Simulation summary

According to DFT (LDA), InSbS (C2/m) has an average volume per atom of 28 A^3/atom.
According to DFT-PBEsol, TiMoW₄PtAl (Pm) has an average volume per atom of 15 A^3/atom.
According to r2SCAN+rVV10, NbCrS₅ (P2₁/m) has an average volume per atom of 19 A^3/atom.
According to vdW-DF-cx, Ba2Ir2S3O (Pm) has an average volume per atom of 22 A^3/atom.
At the DFT-HSE06 level, RbCuZnS₂ (Cmme) shows an average volume per atom of 24 A^3/atom.
At the PET-OMAD-S (machine-learned potential) level, TaNb2As (I-4) shows an average volume per atom of 17 A^3/atom.
According to MACE-MPA-0 (machine-learned potential), Sc₄CuSeS₂ (P2/m) has an average volume per atom of 19 A^3/atom.
As measured, CdTe (F-43m) has a volume of 34.01 Å³/atom (diffraction). At the PET-OMat-S (machine-learned potential) level, rock salt cadmium(II) telluride shows an average volume per atom of 29 A^3/atom.
At the r2SCAN+SOC level, Ti₃W (Cmcm) shows an average volume per atom of 17 A^3/atom.
At the DFT-PBEsol level, InGa2N2As (Imm2) shows an average volume per atom of 16 A^3/atom.
At the MACE-MPA-0 (machine-learned potential) level, B₆P (boron subphosphide) (R3̄m) shows an average volume per atom of 9 A^3/atom.
According to DFT-r2SCAN, Mg₈Pd₂Sn₃ (Cmmm) has an average volume per atom of 22 A^3/atom.